Computed values

Task: estimate the DFT (PBE) result for the Ni-Ag-Cu-In compound NiAgCu₂In₂ in #187 (at 3 GPa).
Answer: cell parameter a 4.493 Å, c-axis lattice parameter 5.435 Å, density ρ 9.146 g/cm³, mean distance to the closest neighbouring atom 2.592 Å, minimum first-shell coordination distance d_min of Cu 2.589 Å and maximum first-shell bond length around copper 2.959 Å

Q: What does DFT (PBE) give for barium calcium hafnium oxide (Ba₂CaHf₃O₉) in #38 (remark: doubtful)?
A: The c-axis lattice parameter is 17.83 Å.

Q: What does DFT (PBE) give for a 2D sheet of zirconium sulfide (ZrS₂) (ε_xx = +4%, other strain components zero, x ∥ shortest lattice vector)?
A: The electron affinity is 5.18 eV.

Task: estimate the DFT (PBE) result for Ge3Si5C4 in Pm.
Answer: E_f 0.54 eV/atom

Q: What does DFT (r2SCAN) give for CaZnPI in #160?
A: The electron effective mass m* is 0.48 m₀.

Task: estimate the DFT-LDA result for nickel selenide (NiSe) in #216.
Answer: volume 17.6 Å3/atom
In the lab, NiSe (P63/mmc) shows a volume of 15.51 Å³/atom (diffraction).

Task: estimate the DFT (PBE) result for CuPt-ordered Ga₂PAs.
Answer: volume 22.6 Å3/atom

Task: estimate the DFT (PBE) result for titanium bromide (TiBr₄) in #15 (+1.2% equibiaxial strain in (001)).
Answer: electron effective mass m* 3.50 m₀

Q: What does DFT-LDA give for K₄SbNbO₆ in #143 (remark: doubtful)?
A: The electron effective mass m* is 1.76 m₀.

Q: What does DFT-LDA give for Sn₂OF₂ in #12 (-0.5% equibiaxial strain in (001))?
A: The volume is 16.9 Å3/atom.
In experiments on unstrained Sn2OF2 (C2/m), the volume is 18.87 Å³/atom (diffraction).

Task: estimate the DFT-LDA result for Sb in Im-3m.
Answer: elastic stiffness c44 29.66 GPa, ν_VRH 0.345, isotropic aggregate V_P 3.615 km/s, v_t (polycrystal) 1.758 km/s and elastic Debye temperature θ_D 198.6 K
When Sb (R-3m) is measured, the transverse speed of sound is 1800 m/s (295 K). When Sb (rhombohedral, R-3m) is measured, the longitudinal speed of sound is 3140 m/s (293 K) and the Debye temperature is 210 K (calorimetric). When Sb (α-As type, R-3m) is measured, the Poisson's ratio is 0.25.

Task: estimate the DFT (PBE) result for palladium aluminum silicide (PdAl₂Si₂) in #164 (at the lattice parameters of PdAl₂Ge₂).
Answer: average DOS within approximately ±0.2 eV of the Fermi level 0.344 states/eV per atom